In the lab, MgO7Si2Sr2 (P-421m) shows an optical gap of 7.29 eV (powder, 10 K, host exciton peak in synchrotron VUV excitation spectrum). r2SCAN gives Sr-åkermanite (MgO7Si2Sr2) a theoretical largest Eg near the Fermi energy of 5.256 eV and a theoretical E_gap (HOMO-LUMO) of 5.256 eV.